- disodium sulfate (V): DFT-PBE cell volume per atom 13 Å³/atom [lab value: volume = 12.67 Å³/atom (diffraction)]
- Sr₂LaFeO₆ in R3̄, Na dopant on a Sr site, 1 out of 6: DFT-PBE substitution energy E_sub 4.1 eV
- SiC in P63/mmc, neutral H interstitial, 48-atom cell: DFT-PBEsol (remark: doubtful) average DOS within approximately ±0.4 eV of the Fermi level 0.045 states/eV per atom
- GeIn₂Te₄, sheet: DFT (LDA) work function Φ 5.4 eV
- antipolar orthorhombic zirconium(IV) oxide: DFT-PBEsol cell volume per atom 12 Å³/atom [lab value: ZrO2 (P21/c): volume = 11.73 Å³/atom (298 K, diffraction)]
- Al₆P₂As₃Sb in Cm: DFT (r2SCAN) density ρ 3.429 g/cm³, mean nearest-neighbour (NN) spacing 2.424 Å, unit cell dimension a 17.50 Å, length of lattice vector b 4.024 Å, unit cell dimension c 8.062 Å, ∠(a, c) of the conventional cell 103.3 deg
- In₂Ga₂P₃Bi in Cm, Sn dopant on an In site (next to 4 P), doped with 25% tin: DFT-PBE average DOS within approximately ±0.4 eV of the Fermi level 0.205 states/eV per atom
- rock-salt SrO in Fm-3m, (110) surface, 7.2 Å film: DFT-PBE theoretical bandgap energy 2.0 eV [lab value: bulk SrO (Fm-3m): band gap = 5.8 eV]
- HfPtS4 in P2/m, sheet, 1 layer: r²SCAN+D3(BJ) (remark: doubtful: the cell's symmetry or starting geometry may have kept it from a lower structure) hole conductivity effective mass (directional harmonic mean) 0.714 m_e
- MoRu2IrO8 in Pm: DFT (r2SCAN) average distance from Ru to its 6 nearest neighbors 1.986 Å, average distance from Mo to its 6 nearest neighbors 1.984 Å
- α-elemental iron, (110) surface plane, d_slab = 4.0 Å: DFT-PBEsol average DOS within approximately ±0.2 eV of the Fermi level 1.213 states/eV per atom, DOS spin polarization near EF -56.24 %, maximum site-projected spin moment 2.619 μB
- InGaS2 in R3m, sheet, 4 layers: DFT (LDA) (remark: doubtful) CBM depth below vacuum 5.5 eV